Q: What does GGA-PBEsol give for ZrIrAuZn in I-4m2?
A: The volume is 16.1 Å³/atom.

Q: What does DFT-LDA give for SiO2 in C2 (remark: without LO-TO splitting)?
A: The top optical phonon is 1174 cm-1.
In the lab, SiO2 (rutile (stishovite), P42/mnm) shows a highest zone-centre phonon of 967 cm⁻¹ (Raman scattering).